Simulation summary

## CsCl-type MgPd, biaxially strained by +2% in the (001) plane
RPBE results
average volume per atom: 17 Å³/atom
observed: unstrained MgPd (Pm-3m): volume 15.19 Å³/atom (diffraction)

## Ga3N2P (space group P3m1)
r2SCAN meta-GGA results
average volume per atom: 14 Å³/atom

## rock-salt PbSe (space group Fm-3m), at 2 GPa
DFT (PBE) results
average volume per atom: 29 Å³/atom
observed: PbSe (Fm-3m) at ambient pressure: volume 28.71 Å³/atom (diffraction)

## Au2S (space group Pn-3m), biaxially strained by +2% in the (001) plane
DFT (PBEsol) results
average volume per atom: 24 Å³/atom
observed: unstrained Au2S (Pn-3m): volume 21.09 Å³/atom (diffraction)

## diamond (C), at 12 GPa
DFT (PBE) results
average volume per atom: 6 Å³/atom
observed: C (Fd-3m) at ambient pressure: volume 5.67 Å³/atom (293 K, diffraction)

## B2 TiRu (space group Pm-3m), biaxially strained by +1% in the (110) plane
DFT (PBE) results
average volume per atom: 15 Å³/atom
observed: unstrained TiRu (Pm-3m): volume 14.42 Å³/atom (diffraction)

## wurtzite MgO
DFT (PBEsol) results
average volume per atom: 12 Å³/atom
observed: MgO (Fm-3m): volume 9.33 Å³/atom (diffraction)

## CaNi2P2 (space group I4/mmm)
MACE-MPA-0 (machine-learned potential) results
average volume per atom: 14 Å³/atom

## CsBi2 (space group Fd-3m)
DFT (PBEsol) results
average volume per atom: 37 Å³/atom

## γ-CuTi-type ZrAg
MACE-MPA-0 (machine-learned potential) results
remark: doubtful: it relaxed to a cell whose proportions differ from the given one's by over 8%
average volume per atom: 20 Å³/atom
observed: volume 19.85 Å³/atom (diffraction)

## rock-salt NaF (space group Fm-3m), -3% uniaxial strain parallel to [110]
DFT (PBE) results
average volume per atom: 13 Å³/atom
observed: unstrained NaF (Fm-3m): volume 12.49 Å³/atom (341 K, diffraction)

## half-Heusler LiZnAs
PET-MAD-S 1.6+D3(BJ) (machine-learned potential) results
average volume per atom: 17 Å³/atom